At the r2SCAN meta-GGA level, CrFeCoAg intermetallic (No. 216) (in the CrFeCoZn lattice) shows a magnetic moment of 1.95 μB/atom. At the r2SCAN meta-GGA level, Mg4Co6O13 (magnesium cobalt oxide) (No. 42) shows a magnetic moment of 0.00 μB/atom. At the r2SCAN meta-GGA level, Co5O8 (F-43m) shows a magnetic moment of 0.15 μB/atom. At the GGA-PBEsol level, TiV2NbO8 (titanium vanadium niobium oxide) (No. 12) shows a magnetic moment of 0.25 μB/atom. At the GGA-PBEsol level, TiNiCuAl intermetallic (No. 99) shows a magnetic moment of 0.08 μB/atom. At the GGA-PBEsol level, Cu2FeH6 (copper iron hydride) (No. 225) shows a magnetic moment of 0.12 μB/atom. At the GGA-PBE level, Mg2Mn2N (magnesium manganese nitride) (No. 123) (remark: not the ground state) shows a magnetic moment of 0.90 μB/atom. According to GGA-PBE, FeCoMnNi intermetallic (No. 47) ([100] axis strained uniaxially by -1%) has a magnetic moment of 1.03 μB/atom. In the lab, unstrained FeCoMnNi (fcc, Fm-3m) shows a saturation moment per atom of 0.19 μB (as-cast, not at 0 K). At the GGA-PBEsol level, CdBeTiPb2 (P4/nmm) (remark: doubtful) shows a magnetic moment of 0.03 μB/atom. At the LAK level, FePtNi6 intermetallic (No. 123) shows a magnetic moment of 1.01 μB/atom. At the RPBE level, double perovskite Ba2FeMoO6 (No. 225) shows a magnetic moment of 0.40 μB/atom. Experimentally, it has a saturation moment per atom of 0.36 μB (powder, SQUID magnetometry). At the GGA-PBE level, Mn2SeTe (No. 187) (under biaxial strain of +1.2% in the (0001) plane) shows a magnetic moment of 0.00 μB/atom. At the r2SCAN meta-GGA level, CdCl2-type NiCl2 (under biaxial strain of +2% in the (0001) plane) shows a magnetic moment of 0.67 μB/atom. At the GGA-PBEsol level, L10 NiFe shows a magnetic moment of 1.58 μB/atom. As measured, NiFe (alloy, Fm-3m) has a saturation moment per atom of 1.64 μB (magnetic induction). According to PBE+U, Ca2Mn7F18 (P-1) has a magnetic moment of 0.18 μB/atom. At the HSE06 hybrid DFT level, a two-dimensional (2D) nanosheet of NiO (nickel oxide) (in the SnO lattice) shows a magnetic moment of 0.00 μB/atom.